Simulation summary

## hexagonal VSSe (space group P6₃mc)
DFT (r2SCAN) results
total magnetic moment per atom: 0.3 μB per atom

## cubic Sr₂ZrFeO₆ (space group Fm3̄m)
DFT (r2SCAN) results
remark: doubtful
total magnetic moment per atom: 0.2 μB per atom

## orthorhombic Rb₂VF₇ (space group Pmmn)
DFT (r2SCAN) results
total magnetic moment per atom: 0.0 μB per atom

## trigonal KMgNiO₆I (space group P312)
PBEsol+U results
total magnetic moment per atom: 0.2 μB per atom

## orthorhombic AuVO₂ (space group Ama2)
PBE+U results
total magnetic moment per atom: 0.0 μB per atom

## tetragonal Fe₃Co₂Pd₇ (space group P4̄m2)
DFT (PBEsol) results
total magnetic moment per atom: 1.3 μB per atom

## SrCo3O4 (space group Pm-3m)
LDA+U results
total magnetic moment per atom: 1.1 μB per atom

## CdMnTi2O6 (space group R-3), R-3 order with 100% unlike pairs
PBE+rVV10L+U results
total magnetic moment per atom: 0.5 μB per atom

## rhombohedral Cs₄Ni₆AuPb₂ (space group R3̄m)
DFT (PBE) results
total magnetic moment per atom: 0.3 μB per atom

## cubic MnRh₂Lu (space group Fm3̄m)
DFT (PBE) results
total magnetic moment per atom: 1.1 μB per atom

## monoclinic TaTiV₂O₈ (space group Cm), -3% equibiaxial strain in (001)
r2SCAN+D3(BJ) results
total magnetic moment per atom: 0.2 μB per atom

## tetragonal CsNa₂NiF₅ (space group P4/mbm)
DFT (r2SCAN) results
total magnetic moment per atom: 0.2 μB per atom

## monoclinic HfV₂IrO₈ (space group C2/m)
DFT (PBE) results
total magnetic moment per atom: 0.1 μB per atom

## calcite-type vanadium borate, biaxially strained by +1% in the (0001) plane, cell otherwise fixed
DFT (PBE) results
total magnetic moment per atom: 0.4 μB per atom
expt.: unstrained VBO3 (R-3c): net moment = 0.362 μB/atom (from static magnetisation)

## CoAg (space group P-6m2), -3% uniaxial strain along [11-20]
WC results
total magnetic moment per atom: 0.9 μB per atom

## hexagonal CoAl (cobalt aluminide) (space group P6₃/mmc)
DFT-LDA results
total magnetic moment per atom: 0.2 μB per atom

## trigonal V₃S₄Se₂ (space group P3̄m1), +1% uniaxial deformation along [112̄0]
DFT-LDA results
remark: doubtful
total magnetic moment per atom: 0.0 μB per atom

## Cu2CoSnSe4 (space group Fmm2)
DFT (r2SCAN) results
total magnetic moment per atom: 0.0 μB per atom

## Fe3Co6GeSi2 (space group P-3m1)
SCAN results
total magnetic moment per atom: 1.5 μB per atom

## monoclinic Li₅Cr₂Ni₅O₁₂ (space group C2)
PBE+U results
total magnetic moment per atom: 0.5 μB per atom

## TaVS5 (space group Amm2), on the lattice of TaNbS5
vdW-DF-cx results
total magnetic moment per atom: 0.1 μB per atom

## trigonal VHfTaS₆ (space group P3m1)
PBE+D3(BJ) results
total magnetic moment per atom: 0.1 μB per atom

## tetragonal MnFe₅Ni₆ (space group P4/mmm), -2% equibiaxial strain in (001)
DFT (PBEsol) results
total magnetic moment per atom: 1.4 μB per atom

## LaVSe2Te2 (space group P-6m2)
rVV10 results
total magnetic moment per atom: 0.3 μB per atom